First-principles data

| compound | symmetry | case | method | remark | highest zone-center phonon [cm⁻¹] | lab value |
|---|---|---|---|---|---|---|
| Co5Ag3 | Pmm2 | - | PET-OMat-S (machine-learned potential) | without LO-TO splitting | 248 | - |
| tetragonal Fe2 Nb1 V3 | P4/mmm | - | GGA-PBEsol | without LO-TO splitting | 318 | - |
| monoclinic Co2 N3 Ta1 | C2/m | - | SevenNet-0 (machine-learned potential) | without LO-TO splitting | 533 | - |
| SbAlBP3 | Imm2 | - | MACE-MPA-0 (machine-learned potential) | doubtful: it relaxed to a cell whose proportions differ from the given one's by over 8%; without LO-TO splitting | 487 | - |
| tetragonal Se1 Te4 Zn5 | I-4 | - | MACE-MPA-0 (machine-learned potential) | without LO-TO splitting | 187 | - |
| tetragonal Mo5 Ta2 Ti1 | I4/mmm | - | EAM (force field) | without LO-TO splitting | 297 | - |
| monoclinic Au3 Ni1 W1 | C2/c | - | PET-OMat-S (machine-learned potential) | without LO-TO splitting | 192 | - |
| monoclinic C3 Ta2 Zr2 | C2/m | - | PET-OMat-S (machine-learned potential) | without LO-TO splitting | 666 | - |
| CdHg2Se3 | F222 | - | PET-OMAD-S (machine-learned potential) | doubtful: it relaxed to a cell whose proportions differ from the given one's by over 8%; without LO-TO splitting | 141 | - |
| monoclinic Ni8 P1 Sb2 | C2/m | - | PET-OMat-S (machine-learned potential) | without LO-TO splitting | 468 | - |
| orthorhombic Cu6 Hf1 Mg3 Ti2 | Cmmm | - | MACE-MPA-0 (machine-learned potential) | without LO-TO splitting | 242 | - |
| orthorhombic Al4 Cu1 Ni1 Rh2 | Amm2 | - | PET-OMat-S (machine-learned potential) | without LO-TO splitting | 359 | - |
| tetragonal As1 Ni2 Pd2 Sb1 | P4mm | - | SevenNet-l3i5 (machine-learned potential) | without LO-TO splitting | 216 | - |
| hexagonal Cd1 N2 W1 | P63/mmc | - | GGA-PBEsol | without LO-TO splitting | 656 | - |
| cubic Co1 Cu1 Pd1 Pt1 | F-43m | - | GGA-PBEsol | without LO-TO splitting | 214 | - |
| layered perovskite strontium orthotitanate | - | (001)-plane biaxial strain: +1% | GGA-PBEsol | without LO-TO splitting | 566 | unstrained Sr2TiO4 (I4/mmm): highest zone-centre phonon = 578 cm⁻¹ (powder, Raman) |